DFT results

ordered TiS₀.₅SeTe₀.₅ in Pm, monoclinic was studied in r2SCAN+D3(BJ), where its formation enthalpy equals -1.12 eV/atom.

ordered Si₀.₅Ge₀.₅ in Pmma, orthorhombic (2/2 SL) was studied in DFT-PBE, where its average distance from Ge to its 4 nearest neighbors equals 2.444 Å.

Within rev-vdW-DF2, an ultrathin sheet of cobalt(II) iodide (180°-twisted bilayer with I directly above non-interfacial I) is found to have a magnetic moment per atom of 0.33 μ_B/atom.

Bi₂ScAlO₆ in R3, rhombohedral (1/1 SL) was studied in RPBE, where its effective mass of electrons equals 0.56 m_e.

ordered PbSnSeTe₀.₅S₀.₅ in P4/mmm, tetragonal (2/2 SL) was studied in DFT-PBEsol, where its average volume per atom equals 28.1 Å³/atom.

ordered In₀.₅Ga₀.₅Sb in P3m1, trigonal (1/1 SL) was studied in DFT (r2SCAN), where its formation enthalpy equals -0.20 eV/atom.

In2Al2AsP2Sb in Pm was studied in GW (G0W0 from PBEsol), where its calculated Eg equals 0.96 eV.

An ultrathin sheet of Bi₂Te₂S (180°-twisted bilayer, Te-on-Te stacking) was studied in r2SCAN+D3(BJ), where its CBM depth below vacuum equals 4.45 eV.

Within rSCAN, PdPtSi₂ in Pmn2₁, orthorhombic (2/2 SL) is found to have a calculated Eg of 0.00 eV.

iridium was studied in DFT (LDA), where its electronic DOS in a window of about ±0.4 eV centered on the Fermi energy equals 0.932 states/eV per atom, its unscreened plasma energy averaged over polarisation directions equals 10.80 eV and its ρ0λ averaged over transport directions equals 3.646 10⁻¹⁶ Ω m². When Ir (Fm-3m) is measured, the product of resistivity and mean free path is 3.8 10⁻¹⁶ Ω m² (film, 295 K, by Fuchs' model, Fuchs-Sondheimer fit of resistivity against thickness).

An ultrathin sheet of germanium diselenide (180°-twisted bilayer with Se directly above non-interfacial Se) was studied in DFT-PBE, where its work function Φ equals 5.52 eV.

Within DFT (LDA), ordered Zr₂CSe₀.₅S₀.₅ in P6̄m2, hexagonal (1/1 SL) is found to have an electronic DOS in a window of about ±0.4 eV centered on the Fermi energy of 0.246 states/eV per atom.